Simulation summary

Compound	Space group	Case	Theory	Remark	Result	lab value
InSr5	#155	-	MACE-MPA-0 (machine-learned potential)	without LO-TO splitting	highest phonon wavenumber at q = 0 (without LO–TO splitting) 123 1/cm	-
ZnO	P3m1	-	r2SCAN meta-GGA	-	mean atomic volume 11.8 Å^3/atom	ZnO (P63mc): volume 11.90 Å³/atom (293 K, diffraction)
LuCsO2	#194	-	r2SCAN meta-GGA	-	directionally averaged hole effective mass (harmonic mean) 1.247 m_0	-
Zn2LaBaSi2	#164	+2% biaxial strain in the (0001) plane, other dimensions held	DFT (PBEsol)	-	electronic DOS in a window of about ±0.2 eV centered on the Fermi energy 0.630 states/eV per atom; strain energy 9.604 meV/atom; average in-plane normal stress (+ tensile, − compressive) 3.084 GPa	-
HfPSe	#71	-	PET-OMat-S (machine-learned potential)	-	mean atomic volume 19.1 Å^3/atom	-
ZrWSiGe	#25	-	PET-OMAD-S (machine-learned potential)	-	formation energy -0.23 eV/atom	-
Ga2InN2As	#156	at 10 GPa	DFT (PBEsol)	-	lowest optical phonon frequency at Γ (imaginary shown as negative) 46.75 1/cm	-
SnPtLaLi	#216	-	rMS-RPBEl	-	computed minimum vertical band gap 1.185 eV	-